Li₂BaSiS₃Se (P1); r2SCAN meta-GGA; calculated smallest direct gap 2.903 eV
Nb2O5 (C2/m), +3.38% shear strain between [100] and [010]; DD-r²SCANH; calculated smallest direct gap 5.250 eV; vs expt.: unstrained Nb2O5 (orthorhombic, Pbam): band gap = 3.5 eV
Bi₂Te₃ (P3̄m1), -2% biaxial strain in the (0001) plane; PBE0; calculated smallest direct gap 1.808 eV; vs expt.: unstrained Bi2Te3 (R-3m): smallest direct gap = 0.18 eV
ScKSe₂ (P3m1); PBEsol+U; calculated smallest direct gap 1.924 eV
C₇H₉NO₂S (P1), +1.5% biaxial strain in the (100) plane, other dimensions held; vdW-DF2; calculated smallest direct gap 4.071 eV
AgCuBa₂Sb₂ (P6̄m2), +1% uniaxial strain along [11-20]; B3PW91; calculated smallest direct gap 1.314 eV
C₆FI₂N₃O₆ (C2); HSE06+D3(BJ); calculated smallest direct gap 2.870 eV
Ga₂Sc₃In₂N₇ (I4mm); r2SCAN meta-GGA; calculated smallest direct gap 0.860 eV
ZrMgSe₂ (P6₃/mmc); HSE06 hybrid DFT; calculated smallest direct gap 1.297 eV
scheelite-type VLuO₄, +3% uniaxial strain along [110], other dimensions held; HSE06 hybrid DFT; calculated smallest direct gap 4.031 eV; median optical transition energy E_med 8.267 eV; vs expt.: unstrained VLuO4 (I41/amd): band gap = 3.79 eV (normal-incidence reflectance maximum)
ordered Mg₀.₇₅Zn₀.₂₅S₀.₂₅Te₀.₇₅ (R3m); DFT-LDA; calculated smallest direct gap 1.225 eV
Rb₂GeClBr₅ (I4mm), on the lattice of Cs2GeClBr5; HSE06 hybrid DFT; calculated smallest direct gap 2.288 eV